## CdI2-type hafnium(IV) sulfide, ε_biax = -0.75% in the (0001) plane
GW (G0W0 from r2SCAN) results
theoretical minimum direct energy gap: 3.043 eV

## Ga3Al3P2Sb4 (P3m1, trigonal), keeping the Ga3Al3P2As4 lattice
HSE06 results
remark: doubtful
theoretical minimum direct energy gap: 0.308 eV

## Mg2Cd5STe6 (R3m), +1.2% biaxial strain in the (0001) plane
GW (G0W0 from r2SCAN) results
theoretical minimum direct energy gap: 1.428 eV

## LuBiO2I2 (P4mm, tetragonal)
LDA results
theoretical minimum direct energy gap: 2.295 eV

## NaBeAs (P-6m2, hexagonal), keeping the NaBeP lattice
GGA-PBEsol results
theoretical minimum direct energy gap: 1.135 eV

## InGaY2N4 (R3m, rhombohedral)
HSE06 results
theoretical minimum direct energy gap: 1.723 eV

## LiHfNO (Pmmn, orthorhombic)
DD-PBE0 results
theoretical minimum direct energy gap: 3.188 eV

## K2PbHfTe4 (P2/m)
DD-PBE0 results
theoretical minimum direct energy gap: 1.001 eV

## Ca2MgAsSb (Cmc2_1, orthorhombic)
HSE06 results
theoretical minimum direct energy gap: 1.799 eV

## CaC2-type strontium acetylide, ε_biax = -3% in the (001) plane
SCAN0 results
theoretical minimum direct energy gap: 4.562 eV

## BaMgSbF (P4/nmm, tetragonal)
DD-r2SCANH results
theoretical minimum direct energy gap: 2.164 eV

## Y2TeSeF2 (C2/m, monoclinic), +1% (010) biaxial strain, out-of-plane dimension fixed
LDA results
theoretical minimum direct energy gap: 0.817 eV

## c-boron monophosphide, shear strain of +4.5% between the [001] and [110] directions
RS-DDH results
theoretical minimum direct energy gap: 3.537 eV
lab value: BP (F-43m): smallest direct gap 4.25 eV (film, photo- and electroreflectance)

## Cd3Zn2S4Se (R3m, rhombohedral)
DD-RSH-CAM+SOC results
theoretical minimum direct energy gap: 2.054 eV

## Zn5S2Se3 (Imm2, orthorhombic)
HSE06 results
theoretical minimum direct energy gap: 2.673 eV
lab value: ZnS0.4Se0.6 (alloy, F-43m): band gap 2.83 eV (film, optical transmittance)

## Cs3AuI2 (I4/mmm, tetragonal), keeping the Rb3AuI2 lattice
HSE06 results
theoretical minimum direct energy gap: 3.275 eV

## TlSeS (P2_1/c, monoclinic)
HSE06 results
theoretical minimum direct energy gap: 1.722 eV

## CdIn2SnO6 (R3, rhombohedral), ε_[1-100] = +3%, uniaxial
RS-DDH results
theoretical minimum direct energy gap: 2.980 eV

## NaGeO6I (P312, trigonal)
AM05 results
theoretical minimum direct energy gap: 2.791 eV

## K2Ag2ThS4 (C2/m), +1.6% uniaxial strain along [100], other dimensions held
revTPSS results
theoretical minimum direct energy gap: 1.583 eV

## Ag2Al2STeSe2 (C2, monoclinic), ε_biax = +1% in the (001) plane
AM05 results
theoretical minimum direct energy gap: 1.421 eV

## NaScRuH6 (F-43m)
DD-RSH-CAM+SOC results
theoretical minimum direct energy gap: 4.723 eV

## In3AlP4 (I-42m, tetragonal), keeping the In3AlAs4 lattice
DD-RSH-CAM results
theoretical minimum direct energy gap: 1.218 eV
lab value: In3AlP4 (alloy, P63mc): band gap 2.05 eV (nanostructure, 300 K, cathodoluminescence)

## LiCdPS4 (I-4, tetragonal)
HSE06 results
theoretical minimum direct energy gap: 4.326 eV